Computed values

With DFT-PBE, we obtain for RbSbCl6 (space group F-43m) a net magnetization of 0.00 μB per atom.
Calculations on cubic cesium potassium cerium iodide Cs$_{2}$KCeI$_{6}$ (space group Fm$\bar{3}$m) with r2SCAN+U yield a heat of formation of -1.74 eV/atom.
With r2SCAN+rVV10, we obtain for UO2(OH)2·H2O (space group Pnc2) a net magnetization of 0.00 μB per atom.
With DFT-PBE, we obtain for hexagonal zirconium manganese germanide ZrMnGe (space group P$\bar{6}$2m) a heat of formation of -0.57 eV/atom.
Calculations on rhombohedral manganese oxide Mn$_{5}$O$_{8}$ (space group R$\bar{3}$m) with r2SCAN+U yield a theoretical minimum direct band gap of 0.74 eV.
With PBE+D3, we obtain for AgSe2O5 (space group I-4) a heat of formation of -0.43 eV/atom.
With r2SCAN+rVV10, we obtain for K2PtO3 (space group C2/m) (no spin) a heat of formation of -1.17 eV/atom.
With r2SCAN+U, we obtain for cubic potassium tin fluoride K$_{2}$SnF$_{6}$ (space group Fm$\bar{3}$m) a net magnetization of 0.00 μB per atom.
Calculations on tetragonal InMn$_{2}$AsTe (space group I4mm) with r2SCAN+rVV10 yield a heat of formation of -0.34 eV/atom.
With r2SCAN, at 300 K with vibrations, we obtain for hexagonal ScBC (space group P6$_{3}$/mmc) a vibrationally corrected r²SCAN volume at 300 K of 9.04 A^3/atom.
With derived from a Pourbaix diagram (r2SCAN, with tabulated energies of ions and oxides), we obtain for quadruple perovskite Mn$_{4}$Cu$_{3}$CeO$_{12}$ a maximum Pourbaix decomposition energy per Mn atom at pH 14 from 0.6 to 1.5 V of 0.90 eV.
With DFT (r2SCAN), we obtain for monoclinic Ca$_{2}$GdO$_{5}$B (space group C2/m) a cell volume per atom of 13.3 A^3/atom.
With r2SCAN+rVV10, we obtain for rhombohedral nickel manganese fluoride NiMnF$_{6}$ (space group R$\bar{3}$) a density of 4.37 g/cc, a ΔE vs. competing phases of -85 meV per atom and an E$_{coh}$ of 4.27 eV/atom.
With r2SCAN+rVV10, we obtain for orthorhombic potassium lithium titanium oxide K$_{3}$LiTi$_{4}$O$_{10}$ (space group Cmcm) a bulk modulus B of 92 GPa.
With r2SCAN+rVV10, we obtain for orthorhombic rubidium tantalum telluride Rb$_{3}$TaTe$_{4}$ (space group Cmcm) (spin-paired calculation) a density of 4.59 g/cc and an E$_{coh}$ of 3.54 eV/atom.
With DFT (r2SCAN), we obtain for NaMn2As2 (space group P4mm) a density of 3.99 g/cc, a ΔE vs. competing phases of 129 meV per atom, an E$_{coh}$ of 3.11 eV/atom and a D(E$_{F}$) of 0.60 per eV per atom.
Calculations on Mg2ScRuO6 (space group P-1) with DFT (r2SCAN) yield a net magnetization of 0.00 μB per atom.
In experiments on MoBi2O6 (Pca21), the optical gap is 2.66 eV (powder, microspheres, Tauc plot). Calculations on gamma-MoBi$_{2}$O$_{6}$ with hybrid DFT (HSE06) yield a theoretical energy band gap of 3.11 eV.
With r2SCAN+U, we obtain for tetragonal rubidium manganese chloride RbMnCl$_{4}$ (space group P4/mmm) a maximum local moment m$_{max}$ of 3.88 μ_B, a magnetization of 0.26 T, a modulus of the electron spin polarization P(E$_{F}$) of 100 % and a magnetic energy difference ΔE = E$_{other}$ − E$_{FM}$ (lowest-energy other order) of 7 meV per magnetic atom.
Calculations on cubic barium thorium titanium oxide Ba$_{2}$ThTiO$_{6}$ (space group Fm$\bar{3}$m) with DFT (r2SCAN) yield a density of 6.97 g/cc and an E$_{coh}$ of 6.65 eV/atom.
With DFT (r2SCAN), we obtain for MnFe (space group P4/mmm) a relative volume expansion due to spin polarization of 28.35 % and a Σ$_{M}$ of 5.26 %.
With DFT (r2SCAN), we obtain for tetragonal potassium cobalt iodide K$_{2}$CoI$_{4}$ (space group I$\bar{4}$2m) a density of 3.66 g/cc, a ΔE vs. competing phases of 25 meV per atom and an E$_{coh}$ of 2.72 eV/atom.
With DFT (r2SCAN), we obtain for cubic Sc-Mg-Cu-Hg compound ScMgCuHg (space group F$\bar{4}$3m) a theoretical energy band gap of 0.00 eV.
Calculations on ZrCoZnAl4 (space group P4/mmm) with DFT (r2SCAN) yield a net magnetization of 0.00 μB per atom.
With DFT (r2SCAN), we obtain for trigonal La-Au-In-Sn compound La$_{3}$Au$_{4}$InSn$_{2}$ (space group P3m1) a heat of formation of -0.85 eV/atom.
Calculations on triclinic PdTeS (space group P$\bar{1}$) with r2SCAN+rVV10 yield a net magnetization of 0.00 μB per atom.
With DFT (r2SCAN), we obtain for Li2MnReO6 (space group R3) a theoretical energy band gap of 0.21 eV.
Calculations on monoclinic lithium manganese nitride Li$_{3}$Mn$_{5}$N$_{4}$ (space group Cm) with DFT (r2SCAN) yield a cell volume per atom of 11.3 A^3/atom.
Calculations on orthorhombic copper cobalt sulfide CuCo$_{2}$S$_{3}$ (space group C222$_{1}$) with DFT (r2SCAN) yield a maximum local moment m$_{max}$ of 2.09 μ_B, a magnetization of 0.00 T, a modulus of the electron spin polarization P(E$_{F}$) of 0.0 % and a magnetic energy difference ΔE = E$_{other}$ − E$_{FM}$ (lowest-energy other order) of -67 meV per magnetic atom.
With DFT (r2SCAN), we obtain for orthorhombic potassium magnesium germanide K$_{2}$MgGe$_{4}$ (space group Fddd) a theoretical energy band gap of 1.07 eV.
With r2SCAN+rVV10, we obtain for BaSr2Cl6 (space group P-3m1) a density of 3.30 g/cc, a ΔE vs. competing phases of 19 meV per atom and an E$_{coh}$ of 4.50 eV/atom.
Calculations on CaCdGe (space group P-62m) with r2SCAN+rVV10 yield a heat of formation of -0.59 eV/atom.